Computed values

Task: estimate the PBEsol result for Ge$_4$SeTe$_3$ (#6).
Answer: volume per atom 25.2 A^3/atom

Q: What does SCAN give for VMoS$_2$Se$_2$ (#187)?
A: The calculated band-gap energy is 0.00 eV.

Task: estimate the PBEsol result for AlScCs$_2$C$_4$O$_{12}$ (#2).
Answer: enthalpy of formation -2.10 eV per atom

Task: estimate the HSE06 result for Ni$_2$Ca$_5$Sr$_3$S$_{12}$ (#155) (-2.4% biaxial strain in the (11-20) plane).
Answer: calculated direct gap E$_g$,dir 0.919 eV

Q: What does HSE06 give for MgZnHg4S2Se4 (Cm)?
A: The enthalpy of formation is -0.58 eV per atom.

Q: What does MACE-MPA-0 (machine-learned potential) give for Bi$_2$CdO$_6$ (#12)?
A: The volume per atom is 13.6 A^3/atom.
Experiment gives Bi2CdO6 (P321) a volume of 13.93 Å³/atom (diffraction).

Task: estimate the HSE06 result for AuFe$_2$Zr$_3$ (#123).
Answer: calculated band-gap energy 0.00 eV

Q: What does PBEsol give for Hf$_2$Ge (#140) (-1.5% uniaxial strain along [110])?
A: The energy difference ΔE with respect to the unstrained lattice is 2.926 meV/atom and the stress along the uniaxial loading direction (positive for tension) is -3.372 GPa.

Q: What does HISS give for Zn$_2$Cr$_4$CAs (#164) (remark: doubtful)?
A: The volume per atom is 15.5 A^3/atom.

Q: What does PBE+U give for IrGdC$_2$ (#62)?
A: The lattice parameter a is 6.429 Å, the b is 4.529 Å and the c-axis lattice parameter is 6.946 Å.

Task: estimate the r²SCAN result for Al$_4$In$_2$As$_5$Sb (#156) (at 4 GPa).
Answer: volume per atom 24.4 A^3/atom

Q: What does r²SCAN give for InCd$_2$NaS$_4$ (#121)?
A: The hole effective mass (harmonic mean over directions) is 0.529 m_e.

Q: What does r²SCAN give for Sn$_2$Ag$_3$Sb (#123) (on the lattice of Cu3Sn2Sb) (remark: doubtful)?
A: The density of states N(E) averaged over approximately E$_F$ ± 0.2 eV is 0.339 states/eV per atom.

Task: estimate the r²SCAN result for W$_5$AlTa$_4$ (#123) (+2.4% biaxial strain in the (100) plane).
Answer: density of states N(E) averaged over approximately E$_F$ ± 0.2 eV 0.707 states/eV per atom, energy difference ΔE with respect to the unstrained lattice 20.18 meV/atom and average in-plane stress (tensile positive) 8.085 GPa

Task: estimate the PBEsol result for GaSb$_4$P$_2$As$_3$ (#160).
Answer: density of states N(E) averaged over approximately E$_F$ ± 0.2 eV 0.212 states/eV per atom

Task: estimate the SOGGA result for Hg$_3$Cd$_3$S$_4$Te$_2$ (#156).
Answer: volume per atom 27.7 A^3/atom

Task: estimate the HSE06 result for TiCu4 (I4/m) (remark: doubtful: it includes the strain energy of another functional's geometry).
Answer: enthalpy of formation -0.02 eV per atom
When TiCu4 (Pnma) is measured, the formation enthalpy is -27.65 kJ/mol (calorimetry).

Q: What does MACE-MPA-0 (machine-learned potential) give for Sn$_2$CdNa$_6$ (#12)?
A: The K$_0$ is 17 GPa.

Task: estimate the rMS-RPBEl result for Ti3Te4 (P63/m).
Answer: density of states N(E) averaged over approximately E$_F$ ± 0.4 eV 0.685 states/eV per atom

Task: estimate the AM05 result for Au$_2$ScLuBa$_2$Te$_6$ (#12).
Answer: calculated band-gap energy 0.29 eV

Task: estimate the rev-vdW-DF2 result for AsP$_3$ (#160).
Answer: density of states N(E) averaged over approximately E$_F$ ± 0.2 eV 0.174 states/eV per atom and ⟨v$_F$⟩ 6.570 10⁵ m/s

Task: estimate the PBEsol result for IrPt5 (C2/m) (at 16 GPa).
Answer: Debye temperature derived from elastic moduli 314.5 K

Q: What does vdW-DF2 give for SnCdO$_3$ (#148) (at 10 GPa) (remark: doubtful)?
A: The hole effective mass (harmonic mean over directions) is 2.820 m_e.

Task: estimate the PBEsol result for AlZnPd$_2$Sr (#119).
Answer: elastic constant C$_{33}$ 114.6 GPa, elastic constant C$_{44}$ 30.31 GPa, Hill-averaged Poisson ratio 0.375, longitudinal acoustic velocity (polycrystalline average) 4.069 km s⁻¹, transverse acoustic velocity v$_T$ in polycrystalline form 1.822 km s⁻¹ and Debye temperature derived from elastic moduli 227.3 K

Task: estimate the OFR2 result for Fe$_3$Ta$_2$Hf (#123) (on the lattice of NbTa2Fe3).
Answer: density of states N(E) averaged over approximately E$_F$ ± 0.2 eV 0.675 states/eV per atom, electron spin polarization in an energy window around E$_F$ 67.95 % and maximum local spin moment 1.118 μ_B

Task: estimate the PET-OMat-S (machine-learned potential) result for SnCd$_2$Sr$_3$Ge (#44).
Answer: modulus of rigidity (Hill average) 11.73 GPa, Hill Young's modulus E$_H$ 30.82 GPa, Hill-averaged Poisson ratio 0.313, longitudinal acoustic velocity (polycrystalline average) 2.948 km s⁻¹, transverse acoustic velocity v$_T$ in polycrystalline form 1.537 km s⁻¹ and Debye temperature derived from elastic moduli 160.6 K

Q: What does r²SCAN give for Ga2Al2PSb3 (P1) (P1 order with 50% unlike pairs)?
A: The volume per atom is 26.7 A^3/atom.

Q: What does PET-OMat-S (machine-learned potential) give for CoPSe (P21/c) (remark: without LO-TO splitting)?
A: The highest phonon wavenumber at q = 0 (without LO–TO splitting) is 414 cm-1.

Q: What does LAK give for BaKP (#216)?
A: The calculated band-gap energy is 1.67 eV.

Q: What does TASK give for BaCdGeS4 (P21/m) (remark: doubtful)?
A: The average electron effective mass is 0.72 m_e.

Task: estimate the PBEsol result for PdCoFe$_2$ (#139) (on the lattice of Fe2CoNi).
Answer: net spin moment 1.61 μ_B/atom

Task: estimate the r2SCAN+SOC result for Cu3Au-type Cu$_3$Pt (+3% uniaxial strain along [110]).
Answer: density of states N(E) averaged over approximately E$_F$ ± 0.2 eV 0.443 states/eV per atom